BEEF-vdW gives Nb2MoZn (space group P4/mmm) (-1.5% uniaxial strain along [110]) (remark: doubtful) a mean Fermi velocity of 3.994 10⁵ m/s.
HSE06 hybrid DFT gives zincblende GaN a calculated smallest direct gap of 3.003 eV. Experiment gives it a band gap of 3.3 eV (cubic).
GGA-PBEsol predicts that YV₂Ga₂ (space group No. 139) (at 10 gigapascals) has a lowest optical phonon at the zone centre (negative if imaginary) of 158.5 cm⁻¹.
r2SCAN meta-GGA predicts that Rh₃IrAl₄ (space group No. 123) has an energy of formation of -1.14 eV per atom.
revTPSS predicts that Nb₃As (space group No. 223) has a volume of 16.5 Å³ per atom. When Nb3As (P42/n) is measured, the volume is 17.22 Å³/atom (diffraction).
GGA-PBEsol gives Sc2GaAlN4 (space group P4/mmm) a lowest optical phonon at the zone centre (negative if imaginary) of 114.9 cm⁻¹.
r2SCAN meta-GGA gives ordered MgAl₀.₅Ga₁.₅O₄ (space group No. 166) a lowest optical phonon at the zone centre (negative if imaginary) of 139.1 cm⁻¹, a mean electronic relative permittivity of 3.300, a long-wavelength refractive index (mean over directions) of 1.817 and a birefringence (extraordinary less ordinary index) of -0.027.
GGA-PBEsol gives CoCuAl₂ (space group No. 123) a lowest optical phonon at the zone centre (negative if imaginary) of 111.9 cm⁻¹.
vdW-DF2 predicts that Na₂YSbO₄ (space group No. 10) has a lowest optical phonon at the zone centre (negative if imaginary) of -143.9 cm⁻¹.
WC gives V₄GaGe (space group No. 123) a density of states within about 0.2 eV of the Fermi level of 0.786 states/eV per atom.
PET-MAD-S 1.6 (machine-learned potential) predicts that CuGe2P3 (space group Imm2) has a shear modulus (Hill average) of 39.65 GPa, a Young's modulus (Hill average) of 101.4 GPa, a Poisson's ratio (Hill average) of 0.279, a longitudinal speed of sound in a polycrystal of 5.461 km/s, a transverse speed of sound in a polycrystal of 3.022 km/s and an elastic Debye temperature of 374.1 K. In experiments on CuGe2P3 (sphalerite, F-43m), the Debye temperature is 710 K (calorimetric, high-temperature limit, approximate, from heat capacity at 180-550 K, heat flow calorimetry).
vdW-DF-cx gives Ir₂PtNi (space group No. 119) (+0.75% (001) biaxial strain) a volume of 13.6 Å³ per atom.